DFT results

In experiments on NbN (Fm-3m), the volume is 10.47 Å³/atom (diffraction). When δ-NbN is calculated with r2SCAN, the mean atomic volume is 10.7 Å^3/atom.